BaLa₄InN₄(0 1 0) in #65 / DFT-PBE / surface energy 0.1 J/m²
Th₂SbN₂(1 0 1) in #139 / DFT (r2SCAN) / work function 4.0 eV
NaCa₅TaO₈ in #71 / DFT (r2SCAN) / density 4.15 g/cm³ / energy above competing phases 6 meV/atom / cohesive energy 5.95 eV/atom
Li2CeP2 in P-3m1, face: (0 0 1) / DFT (r2SCAN) / share of the equilibrium shape on {0001} 39 %
tetragonal NbO(PO₄) / DFT (r2SCAN) / density 4.00 g/cm³ / cohesive energy 6.12 eV/atom
LaNiAl(11-21) in #189, spin-unpolarized / DFT (r2SCAN) / surface energy 1.1 J/m²
NaVN2 in I-42d / DFT (r2SCAN) / calculated band gap 1.8 eV
ThIrSi₃ in #107 / DFT (r2SCAN) / density 9.54 g/cm³ / energy above competing phases -13 meV/atom / cohesive energy 6.26 eV/atom / states at Fermi level 0.35 per eV per atom
{Ca10Y2}[Al3Sc3Mg2](Si12)O48:Ce / ΔSCF with PBEsol / emission energy 2.318 eV
YRh₅(10-10) in #191 / r²SCAN+rVV10 / surface energy 2.2 J/m²
KBa₄B₃N₆ in #166, site: Ba2 / an estimate of the light of Eu²⁺ (r²SCAN+U ΔSCF and a learned potential's force constants, scaled to measurement) / estimated energy of Eu²⁺'s 5d-4f emission 1.96 eV
alpha-Zn₃(BO₃)(PO₄) / DFT-PBEsol / volume 11 Å³ per atom [experiment: volume = 10.90 Å³/atom (diffraction)]